Calculated properties

Formula; Space group; System; Method; Remark; Result; experiment
C5Si3; P3m1; -; GGA-PBEsol; -; energy of formation 0.44 eV/atom; -
InGaPAs; Cm; +1.5% uniaxial strain along [010], other dimensions held; PBE0@PBE; -; calculated band gap 1.70 eV; -
W2Ta2Se7Te; P3m1; -; PBE+D3(BJ); -; energy of formation -0.61 eV/atom; -
BaSrTi2O6; Pmm2; -; GGA-PBE; doubtful; lattice constant c 4.102 Å; -
NbMoCN; C2; -; WC; -; density of states within about 0.2 eV of the Fermi level 0.172 states/eV per atom; -
Ga3AlN4; Cm; +3% biaxial strain parallel to (001), zero out-of-plane strain; GGA-PBE; -; "mean distance to the nearest neighbour 1.971 Å; shortest distance from N to its first shell of neighbours 1.931 Å; longest distance from N to its first shell of neighbours 2.045 Å"; -
Zn2STe; R3m; -1.6% biaxial strain in the (0001) plane; PET-OMAD-S (machine-learned potential); -; lowest optical phonon at the zone centre (negative if imaginary) 50.23 cm⁻¹; -
GaTaO4; Pmc2_1; -; GGA-PBE; -; calculated band gap 2.93 eV; GaTaO4 (P2/c): band gap = 4.61 eV (powder, diffuse reflectance)
ZrTiO4; P21; -; LDA; -; "lattice constant a 4.906 Å; lattice constant b 5.030 Å; lattice constant c 5.064 Å; density 5.466 g/cm³; mean distance to the nearest neighbour 1.977 Å; β of the conventional cell 99.12 °"; ZrTiO4 (orthorhombic, Pbcn): density = 5.15 g/cm³ (theoretical density from unit cell)
tetragonal BaTiO3; P4mm; +2.4% biaxial strain in the (100) plane; GGA-PBEsol; -; calculated band gap 1.83 eV; BaTiO3 (P4mm): band gap = 3.2 eV (undoped)
K3TaO8; I-42m; under biaxial strain of +0.75% in the (001) plane; r²SCAN; -; "lattice constant a 6.856 Å; lattice constant c 7.736 Å; density 3.892 g/cm³; mean distance to the nearest neighbour 1.841 Å; shortest distance from K to its first shell of neighbours 2.690 Å; longest distance from K to its first shell of neighbours 2.802 Å"; unstrained K3TaO8 (K3CrO8 type, I-42m): a = 6.79, c = 7.9 Å
GaAlNP; P3m1; -; PET-OMAD-S+D3(BJ) (machine-learned potential); -; "elastic constant C44 44.17 GPa; Poisson's ratio (Hill average) 0.310; Vickers hardness (empirical estimate) 7.875 GPa; longitudinal speed of sound in a polycrystal 6.872 km/s; transverse speed of sound in a polycrystal 3.603 km/s; elastic Debye temperature 490.4 K"; -
PtRu2; I4/mmm; -; GGA-PBE; -; lowest optical phonon at the zone centre (negative if imaginary) 113.1 cm⁻¹; -
Co5Ge2Si3; P4/mmm; under biaxial strain of -0.5% in the (001) plane; SevenNet-l3i5 (machine-learned potential); -; volume 11.4 Å³/atom; -
MoCrO5S; Pm; -; PBE+D3(BJ); -; "shortest distance from S to its first shell of neighbours 1.998 Å; longest distance from S to its first shell of neighbours 1.998 Å"; -
Mo3W5N8; C2/m; -; GGA-PBE; doubtful: the cells may differ in a second way, such as a distortion that only some of them made, so their differences needn't come from the stated change; "density 13.45 g/cm³; mean distance to the nearest neighbour 2.183 Å; lattice constant a 9.893 Å; lattice constant b 5.710 Å; lattice constant c 5.767 Å"; -